Calculated properties

We ran Stillinger-Weber (force field) on hexagonal HgZnSe2 [P63mc] and found that its shear modulus (VRH average) is 22.44 GPa, its VRH-averaged elastic modulus E is 59.75 GPa, its elastic constant C11 is 100.2 GPa, its elastic constant C12 is 47.42 GPa, its elastic constant C13 is 38.57 GPa and its elastic constant C33 is 84.48 GPa. We ran DFT-PBE on zinc-blende SiGe and found that its shear modulus (VRH average) is 55.41 GPa, its VRH-averaged elastic modulus E is 133.3 GPa, its Poisson's ratio (Voigt–Reuss–Hill average) is 0.203, its vL (polycrystal) is 6.270 km/s, its transverse acoustic velocity vT in polycrystalline form is 3.827 km/s and its Debye temperature from elastic constants is 448.4 K. We ran MACE-MPA-0 (machine-learned potential) on triclinic CdMg3Zn2O6 [P1] and found that its shear modulus (VRH average) is 35.41 GPa, its VRH-averaged elastic modulus E is 95.75 GPa, its Γ-point frequency of the computational cell's topmost phonon branch is 534.6 cm⁻¹ and its formation energy referenced to the R3 phases of CdZn5O6 and CdMg5O6 is -3.644 meV atom⁻¹. When trigonal Sr2MnSnO6 [P-3m1] is calculated with SevenNet-l3i5 (machine-learned potential), the shear modulus (VRH average) is 17.86 GPa, the VRH-averaged elastic modulus E is 49.30 GPa, the elastic constant C11 is 116.8 GPa, the elastic constant C12 is 36.39 GPa, the elastic constant C13 is 23.17 GPa and the elastic constant C33 is 242.1 GPa. When cubic Sr4Al6O13 [I-43m] is calculated with SevenNet-l3i5 (machine-learned potential), the shear modulus (VRH average) is 30.22 GPa, the VRH-averaged elastic modulus E is 81.02 GPa, the elastic constant C11 is 123.0 GPa, the elastic constant C12 is 65.47 GPa, the elastic constant C44 is 31.22 GPa and the Γ-point frequency of the computational cell's topmost phonon branch is 859.1 cm⁻¹. When monoclinic Mg3SbAs [C2/m] is calculated with PET-MAD-S 1.6 (machine-learned potential), the shear modulus (VRH average) is 19.77 GPa, the VRH-averaged elastic modulus E is 52.20 GPa, the Γ-point frequency of the computational cell's topmost phonon branch is 325.3 cm⁻¹, the Poisson's ratio (Voigt–Reuss–Hill average) is 0.321, the vL (polycrystal) is 4.450 km/s and the transverse acoustic velocity vT in polycrystalline form is 2.287 km/s. We ran PET-MAD-S 1.6 (machine-learned potential) on Sn2GeSeTe2 [Cm] and found that its shear modulus (VRH average) is 17.46 GPa and its VRH-averaged elastic modulus E is 42.97 GPa. When orthorhombic HfMo2Si6 [C222] is calculated with PET-OMAD-S (machine-learned potential), the shear modulus (VRH average) is 119.3 GPa, the VRH-averaged elastic modulus E is 292.0 GPa, the Poisson's ratio (Voigt–Reuss–Hill average) is 0.223, the vL (polycrystal) is 6.874 km/s, the transverse acoustic velocity vT in polycrystalline form is 4.103 km/s and the Debye temperature from elastic constants is 560.6 K. We ran EAM (force field) on CoPt2Ni2 [Imm2] and found that its shear modulus (VRH average) is 54.78 GPa, its VRH-averaged elastic modulus E is 150.4 GPa, its Poisson's ratio (Voigt–Reuss–Hill average) is 0.373, its vL (polycrystal) is 4.222 km/s, its transverse acoustic velocity vT in polycrystalline form is 1.900 km/s and its Debye temperature from elastic constants is 275.6 K. When rhombohedral Ga5P2As2Sb [R3m] is calculated with DFT-PBE, the shear modulus (VRH average) is 15.88 GPa, the VRH-averaged elastic modulus E is 43.83 GPa, the elastic constant C11 is 85.88 GPa, the elastic constant C12 is 67.57 GPa, the elastic constant C13 is 27.54 GPa and the elastic constant C33 is 130.7 GPa. When RbNiCl3 [P63/mmc] is calculated with r2SCAN+rVV10, the shear modulus (VRH average) is 9.08 GPa, the VRH-averaged elastic modulus E is 24.30 GPa, the elastic constant C11 is 45.53 GPa, the elastic constant C12 is 14.92 GPa, the elastic constant C13 is 9.80 GPa and the elastic constant C33 is 66.17 GPa. Experimentally, it has a C11 of 37.1 GPa (295 K, Brillouin scattering) and a C33 of 54.2 GPa (at room temperature, by Brillouin scattering). When rhombohedral In2AlGaO6 [R3] is calculated with MACE-MPA-0+D3(BJ) (machine-learned potential), the shear modulus (VRH average) is 84.50 GPa, the VRH-averaged elastic modulus E is 218.2 GPa, the Γ-point frequency of the computational cell's topmost phonon branch is 648.6 cm⁻¹, the formation energy referenced to the R3c phases of InGaO3 and InAlO3 is 2.505 meV atom⁻¹, the Poisson's ratio (Voigt–Reuss–Hill average) is 0.291 and the vL (polycrystal) is 6.638 km/s. When monoclinic In2SiGeO7 [Cm] is calculated with SevenNet-l3i5+D3(BJ) (machine-learned potential), the shear modulus (VRH average) is 50.45 GPa, the VRH-averaged elastic modulus E is 133.9 GPa, the Γ-point frequency of the computational cell's topmost phonon branch is 1043 cm⁻¹, the formation energy referenced to the C2/m phases of In2Si2O7 and In2Ge2O7 is 3.190 meV atom⁻¹, the Poisson's ratio (Voigt–Reuss–Hill average) is 0.327 and the vL (polycrystal) is 6.107 km/s. When monoclinic ScGaO3 [C2/m] is calculated with SevenNet-0 (machine-learned potential), the shear modulus (VRH average) is 59.44 GPa, the VRH-averaged elastic modulus E is 155.9 GPa, the Γ-point frequency of the computational cell's topmost phonon branch is 689.3 cm⁻¹, the Poisson's ratio (Voigt–Reuss–Hill average) is 0.312, the vL (polycrystal) is 6.993 km/s and the transverse acoustic velocity vT in polycrystalline form is 3.658 km/s. When cubic La3YSe4 [Pm-3m] is calculated with PET-OMAD-S (machine-learned potential), the shear modulus (VRH average) is 18.78 GPa, the VRH-averaged elastic modulus E is 51.33 GPa, the Γ-point frequency of the computational cell's topmost phonon branch is 187.9 cm⁻¹, the formation energy referenced to the Fm-3m phases of LaSe and YSe is 20.53 meV atom⁻¹ and the Poisson's ratio (Voigt–Reuss–Hill average) is 0.366. When rhombohedral HfTi2N3 [R32] is calculated with SevenNet-0 (machine-learned potential), the shear modulus (VRH average) is 122.0 GPa, the VRH-averaged elastic modulus E is 319.3 GPa, the Γ-point frequency of the computational cell's topmost phonon branch is 537.1 cm⁻¹, the formation energy referenced to the P-6m2 phases of TiN and HfN is -14.73 meV atom⁻¹, the Poisson's ratio (Voigt–Reuss–Hill average) is 0.308 and the vL (polycrystal) is 7.298 km/s. We ran SevenNet-l3i5+D3(BJ) (machine-learned potential) on monoclinic In5GaSb3As3 [Cm] and found that its shear modulus (VRH average) is 16.21 GPa, its VRH-averaged elastic modulus E is 43.67 GPa, its Γ-point frequency of the computational cell's topmost phonon branch is 217.2 cm⁻¹, its formation energy referenced to the Cm phases of In5GaAs6 and In5GaSb6 is 0.323 meV atom⁻¹, its Poisson's ratio (Voigt–Reuss–Hill average) is 0.347 and its Vickers hardness (empirical model) is 2.448 GPa. When orthorhombic Cd8SSeTe6 [Pmm2] is calculated with Stillinger-Weber (force field), the shear modulus (VRH average) is 22.34 GPa, the VRH-averaged elastic modulus E is 57.55 GPa, the Poisson's ratio (Voigt–Reuss–Hill average) is 0.288, the vL (polycrystal) is 3.605 km/s, the transverse acoustic velocity vT in polycrystalline form is 1.966 km/s and the Debye temperature from elastic constants is 205.8 K. We ran r2SCAN+D3(BJ) on Ga2SSe [P-6m2] and found that its shear modulus (VRH average) is 20.79 GPa, its VRH-averaged elastic modulus E is 51.64 GPa, its elastic constant C11 is 112.9 GPa, its elastic constant C12 is 29.79 GPa, its elastic constant C13 is 9.99 GPa and its elastic constant C33 is 33.22 GPa. We ran PET-OMAD-S (machine-learned potential) on monoclinic ZrTiGe2Si2 [C2] and found that its shear modulus (VRH average) is 83.35 GPa and its VRH-averaged elastic modulus E is 203.2 GPa. When rhombohedral Cd5S2SeTe2 [R3m] is calculated with DFT-PBEsol, the shear modulus (VRH average) is 14.74 GPa, the VRH-averaged elastic modulus E is 40.22 GPa, the elastic constant C11 is 73.30 GPa, the elastic constant C12 is 38.72 GPa, the elastic constant C13 is 35.03 GPa and the elastic constant C33 is 80.57 GPa. When BiSbSTe2 [R3m] is calculated with MACE-MPA-0+D3(BJ) (machine-learned potential), the shear modulus (VRH average) is 17.27 GPa, the VRH-averaged elastic modulus E is 45.19 GPa, the elastic constant C11 is 72.90 GPa, the elastic constant C12 is 32.61 GPa, the elastic constant C13 is 29.79 GPa and the elastic constant C33 is 41.30 GPa. When SnSi2CGe2 [P3m1] is calculated with DFT (LDA) (remark: doubtful), the shear modulus (VRH average) is 55.26 GPa, the VRH-averaged elastic modulus E is 139.5 GPa, the elastic constant C11 is 173.2 GPa, the elastic constant C12 is 72.06 GPa, the elastic constant C13 is 43.11 GPa and the elastic constant C33 is 217.9 GPa. When In2Ga2AlP5 [Cm] is calculated with GFN1-xTB (tight binding), the shear modulus (VRH average) is 34.33 GPa and the VRH-averaged elastic modulus E is 88.78 GPa.